Computed values

[LDA] Cd₂K₂OSe₂ [No. 12]: theoretical E_gap = 1.28 eV
[PBEsol+DMFT] Hf₂N₄TiV [No. 25], same cell size and shape as Hf₂ZrTiN₄: theoretical E_gap = 0.00 eV
[HSE06] Cs₂IrNaO₆ [No. 225]: theoretical E_gap = 1.46 eV
[HSE06] wurtzite BP: theoretical E_gap = 1.69 eV; vs expt.: BP (adamantine, F-43m): band gap = 2.0 eV (300 K)
[vdW-DF-cx] GeN₄PbSi [No. 74], same cell size and shape as SnGeSiN₄: theoretical E_gap = 0.35 eV
[LC-ωPBE] Ba₄OSb₂ [No. 107], same cell size and shape as Sr₄Sb₂O: theoretical E_gap = 4.87 eV
[HSE03] Sb₂SnSrZn [No. 36]: theoretical E_gap = 0.00 eV
[rVV10] As₄GeSTe₆ [No. 164], same cell size and shape as GeSb₄STe₆ (remark: doubtful: so small a gap may close between the k-points): theoretical E_gap = 0.04 eV
[HSEsol] Ag₃AuIn₂Y₆ [No. 107]: theoretical E_gap = 0.00 eV
[LDA] SrLuZn2Si2 [P-3m1]: theoretical E_gap = 0.00 eV
[LDA] ordered Sn₀.₂₅Si₀.₇₅ [No. 59]: theoretical E_gap = 0.23 eV
[HSE06+D3(BJ)] PtSSe [No. 156], 4 GPa: theoretical E_gap = 0.00 eV
[LDA] alpha-O₂Pt [No. 186]: theoretical E_gap = 1.20 eV; vs expt.: O2Pt (P-3m1): band gap = 1.8 eV (nanostructure, quoted from Jin et al.)
[RS-DDH] ilmenite CdSnO3 [R-3], -2.4% biaxial strain in the (10-10) plane: theoretical E_gap = 3.37 eV; vs expt.: unstrained CdSnO3 (ilmenite, R-3): band gap = 3.07 eV
[HSE06] Hg2Zn2Se3Te [Cm], -1.2% biaxial strain in the (001) plane: theoretical E_gap = 0.72 eV
[OFR2] Ag₂Sb [No. 225], same cell size and shape as Rh₂Sb: theoretical E_gap = 0.00 eV
[r2SCAN-L] MoPt2-type Ni₂V, (001) plane strained biaxially by -2.4%: theoretical E_gap = 0.00 eV
[DD-RSH-CAM] AlBGa₂P₄ [No. 38], ε_[010] = -1.5%, uniaxial: theoretical E_gap = 1.65 eV
[HISS+SOC] AsLa₆P₃Se₂ [No. 5]: theoretical E_gap = 0.00 eV
[r2SCAN0] ZnSiN2 [I-42d]: theoretical E_gap = 5.67 eV
[HISS] BiClI₅In₂K [No. 1]: theoretical E_gap = 3.01 eV
[HSE06] IrTa₇ [No. 139]: theoretical E_gap = 0.00 eV
[PBEsol] OSn₂V₆ [No. 225]: theoretical E_gap = 0.00 eV
[AK13] HgCd4SeTe4 [R3m], +0.75% biaxial strain in the (0001) plane: theoretical E_gap = 0.95 eV